Calculated properties

formula & space group & system & expt. & theory & result \\
\hline
wurtzite BeO & - & - & a = 2.698, c = 4.38 Å (hexagonal), density = 3.01 g/cm³ (theoretical density) & PBEsol & unit cell dimension a 2.696 angstrom; unit cell dimension c 4.378 angstrom; ρ$_{calc}$ 3.014 g cm⁻³; mean nearest-neighbour (NN) spacing 1.646 angstrom \\
rock-salt BaSe & Fm-3m & at 1.5 GPa & BaSe (cubic, Fm-3m) at ambient pressure: a = 6.633 Å, density = 5.02 g/cm³ (298 K) & PBEsol & unit cell dimension a 6.475 angstrom; ρ$_{calc}$ 5.292 g cm⁻³; mean nearest-neighbour (NN) spacing 3.238 angstrom; minimum distance from Se to its nearest neighbors 3.238 angstrom; longest center-to-vertex distance in the Se coordination polyhedron 3.238 angstrom; relative volume change -3.384 % \\
TaSiAs & P4/nmm & - & a = 3.499, c = 7.857 Å (diffraction) & PBEsol & unit cell dimension a 3.478 angstrom; unit cell dimension c 7.851 angstrom; ρ$_{calc}$ 9.927 g cm⁻³; mean nearest-neighbour (NN) spacing 2.595 angstrom \\
ZnIn2Se4 & I-4 & - & a = 5.711, c = 11.42 Å (defect chalcopyrite, 298 K), density = 5.44 g/cm³ (defect chalcopyrite) & PBEsol & unit cell dimension a 5.678 angstrom; unit cell dimension c 11.51 angstrom; ρ$_{calc}$ 5.469 g cm⁻³; mean nearest-neighbour (NN) spacing 2.503 angstrom \\
InBN$_2$ & #115 & - & - & PBEsol & unit cell dimension a 2.916 angstrom; unit cell dimension c 4.644 angstrom; ρ$_{calc}$ 6.459 g cm⁻³; mean nearest-neighbour (NN) spacing 1.774 angstrom; minimum distance from In to its nearest neighbors 2.107 angstrom; longest center-to-vertex distance in the In coordination polyhedron 2.107 angstrom \\
ScAuGe & P63mc & -1% biaxial strain in the (0001) plane & unstrained ScAuGe (P63mc): a = 4.308 Å (Guinier powder X-ray diffraction) & PBEsol & unit cell dimension a 4.267 angstrom; unit cell dimension c 6.840 angstrom; ρ$_{calc}$ 9.685 g cm⁻³; mean nearest-neighbour (NN) spacing 2.641 angstrom; minimum distance from Sc to its nearest neighbors 2.812 angstrom; longest center-to-vertex distance in the Sc coordination polyhedron 3.420 angstrom \\